{"formula": "zinc-blende indium arsenide", "case": "(001)-plane biaxial strain: -4.5%", "xc": "hybrid DFT (HSE06)", "theoretical band gap [eV]": 0.46, "experiment": "unstrained InAs (cubic, F-43m): band gap 0.36 eV (300 K)"}
{"formula": "trigonal Zn5HgS6", "sg": "P3m1, No. 156", "xc": "hybrid DFT (HSE06)", "theoretical band gap [eV]": 2.17}
{"formula": "trigonal S (sulfur)", "sg": "P3221, No. 154", "case": "(0001)-plane biaxial strain: +1.5%", "xc": "HSE06@PBE", "theoretical band gap [eV]": 3.01, "experiment": "unstrained S (Fddd): band gap 2.6 eV (300 K)"}
{"formula": "AlGa5Se6", "case": "nanosheet, both in-plane lattice constants changed by +0.75%", "xc": "HSE06@PBE", "theoretical band gap [eV]": 2.53}
{"formula": "monoclinic ordered Bi2S1.5Te1.5", "sg": "C2/m, No. 12", "xc": "PBE+D3(BJ)", "theoretical band gap [eV]": 0.00, "experiment": "Bi2S1.5Te1.5 (alloy, R-3m): band gap 0.2 eV (ARPES at 10-80 K)"}
{"formula": "rock-salt silver iodide", "xc": "GW (G₀W₀@PBE)", "theoretical band gap [eV]": 1.54, "experiment": "AgI (phase not stated): band gap 2.8 eV (direct)"}
{"formula": "orthorhombic BaSnO3 (barium stannate)", "sg": "Imma, No. 74", "xc": "DFT-PBE", "theoretical band gap [eV]": 0.44, "experiment": "BaSnO3 (perovskite, Pm-3m): band gap 3.1 eV"}
{"formula": "epsilon-ZrH2", "sg": "I4/mmm", "case": "at 12 GPa", "xc": "PW91", "theoretical band gap [eV]": 0.00}
{"formula": "monoclinic Au10SnBi", "sg": "C2, No. 5", "case": "+0.8% [100] uniaxial strain", "xc": "DFT-PBE", "theoretical band gap [eV]": 0.00}
{"formula": "In2AlGaSe2Te2", "case": "nanosheet", "xc": "DFT-PBEsol", "theoretical band gap [eV]": 1.19}
{"formula": "tetragonal Rb2CaH2Cl2", "sg": "P4/mmm, No. 123", "xc": "PBE+D3(BJ)", "theoretical band gap [eV]": 3.69}
{"formula": "monoclinic ordered Hf0.5Zr0.5O2", "sg": "Pc, No. 7", "xc": "GW (G₀W₀@PBE)", "theoretical band gap [eV]": 5.61}
{"formula": "tetragonal Sr2ZrHfO6", "sg": "P4/mmm, No. 123", "case": "with the lattice vectors of Sr2ZrTiO6", "xc": "PW91", "theoretical band gap [eV]": 3.46}
{"formula": "LuTe", "sg": "Fm-3m", "case": "on the lattice of LuSe", "xc": "DFT-PBEsol", "theoretical band gap [eV]": 0.00}
{"formula": "InGa2AlP4", "sg": "Cm", "case": "+2% biaxial strain in the (010) plane", "xc": "HSE06@PBE", "theoretical band gap [eV]": 1.84}
{"formula": "trigonal Pd3AgCuIn", "sg": "P3m1, No. 156", "case": "with the lattice vectors of Ni3AgCuIn", "xc": "DFT-PBE", "theoretical band gap [eV]": 0.00}
{"formula": "orthorhombic MoW5", "sg": "Cmmm, No. 65", "xc": "SCAN", "theoretical band gap [eV]": 0.00}
{"formula": "α-lithium aluminum oxide", "sg": "R-3m, No. 166", "xc": "HSE06@PBE", "theoretical band gap [eV]": 7.95}
{"formula": "cubic GeHfO3", "sg": "Pm-3m, No. 221", "xc": "DFT-PBE", "theoretical band gap [eV]": 1.40}
{"formula": "monoclinic GaSe (gallium selenide)", "sg": "C2/m, No. 12", "xc": "HSE06@PBE", "theoretical band gap [eV]": 1.37, "experiment": "GaSe (layered): band gap 2.05 eV"}
{"formula": "monoclinic LiCrS2", "sg": "C2/m, No. 12", "case": "+1% uniaxial deformation along [001], cell otherwise fixed", "xc": "DFT (r2SCAN)", "theoretical band gap [eV]": 1.49}
{"formula": "tetragonal Ga4P2AsSb", "sg": "P-42m, No. 111", "xc": "DFT (LDA)", "theoretical band gap [eV]": 0.25}
{"formula": "trigonal ordered Sn0.375Ge0.375Si0.25", "sg": "P3m1, No. 156", "xc": "hybrid DFT (HSE06)", "remark": "doubtful: the k-points may have missed a band edge, or a crossing of bands", "theoretical band gap [eV]": 0.32}
{"formula": "monoclinic AlCu2InO4", "sg": "C2/m, No. 12", "xc": "DFT-PBEsol", "theoretical band gap [eV]": 0.91}